First-principles data

We ran PET-OMat-S (machine-learned potential) on Ir2Co3 (I4/mmm) and found that its energy of formation is 0.05 eV per atom.
We ran MACE-MPA-0 (machine-learned potential) on FePtCo2Mn8 (Pm) and found that its energy of formation is -0.02 eV per atom.
We ran HSE06 hybrid DFT on La2AgAuIn6 (P4mm) (2 + 2 superlattice) and found that its energy of formation is -0.53 eV per atom.
We ran r2SCAN+D3(BJ) on TiPt2Se3S3 (R-3) (superlattice, 2/2 stacking) and found that its energy of formation is -0.73 eV per atom.
We ran PET-OMAD-S (machine-learned potential) on Ba2Zn (I4/mmm) and found that its energy of formation is -0.09 eV per atom.
We ran HSE06 hybrid DFT on NbWFe2Co8 (P-4m2) (superlattice, 2/2 stacking) (remark: doubtful: it includes the strain energy of another functional's geometry) and found that its energy of formation is 0.11 eV per atom.
When W4Ni (I4/m) is calculated with PET-OMat-S (machine-learned potential), the energy of formation is 0.20 eV per atom.
We ran r2SCAN-L on BaCaHg2Ge2 (P-6m2) (superlattice, 2/2 stacking) (remark: doubtful: it includes the strain energy of another functional's geometry) and found that its energy of formation is -0.48 eV per atom.
We ran HSE06 hybrid DFT on CuAl2-type Ta2Ni (I4/mcm) (remark: doubtful: it includes the strain energy of another functional's geometry) and found that its energy of formation is -0.21 eV per atom.
When MnCo6Pt (Pmm2) is calculated with MACE-MPA-0 (machine-learned potential), the energy of formation is 0.01 eV per atom.
We ran mBEEF on ZrTaV2GeSi (Pm) (superlattice, 2/2 stacking) (remark: doubtful: it includes the strain energy of another functional's geometry) and found that its energy of formation is -0.62 eV per atom.
We ran r2SCAN meta-GGA on lautite (CuAsS) and found that its energy of formation is -0.25 eV per atom. Measurements on it find a formation enthalpy of -64.11 kJ/mol (298 K, EMF with Cu+ solid electrolyte).
We ran rSCAN on AgCO3 (R-3c) (remark: doubtful: it includes the strain energy of another functional's geometry) and found that its energy of formation is -0.94 eV per atom.
When ZrTiGaC (Pm) (superlattice, 1/1 stacking) is calculated with DFT (PBEsol), the energy of formation is -0.78 eV per atom.
When IrFe2Co2Ni (P21) (superlattice, 2/2 stacking) is calculated with DFT (PBEsol), the energy of formation is 0.03 eV per atom.
We ran DFT (PBEsol) on Mn3Ni (P-6m2) and found that its energy of formation is -0.01 eV per atom.
We ran optB88-vdW on TaSbRh6 (P4/mmm) (1 + 1 superlattice) (remark: doubtful: it includes the strain energy of another functional's geometry) and found that its energy of formation is -0.37 eV per atom.
We ran HSE06 hybrid DFT on Ca2ZrSiO6 (P4/mmm) (superlattice, 2/2 stacking) and found that its energy of formation is -2.98 eV per atom.
We ran DFT (PBEsol) on Zr4TaWAu2 (P4/mmm) (superlattice, 1/1 stacking) and found that its energy of formation is -0.27 eV per atom.
When ScWFe (Imma) is calculated with DFT (PBEsol), the energy of formation is -0.09 eV per atom.
We ran BEEF-vdW on Zr4MnFe3 (P4/mmm) (remark: doubtful: it includes the strain energy of another functional's geometry) and found that its energy of formation is -0.17 eV per atom.
When ZrMnZn3Hg (R3m) is calculated with SevenNet-l3i5 (machine-learned potential), the energy of formation is -0.03 eV per atom.
We ran r2SCAN+rVV10 on Pb3SnO (Pm-3m) (remark: doubtful: it includes the strain energy of another functional's geometry) and found that its energy of formation is -0.35 eV per atom.
We ran DFT-LDA on Cu2AlGaTe4 (Pc) (superlattice, 2/2 stacking) (remark: doubtful: it includes the strain energy of another functional's geometry) and found that its energy of formation is -0.17 eV per atom.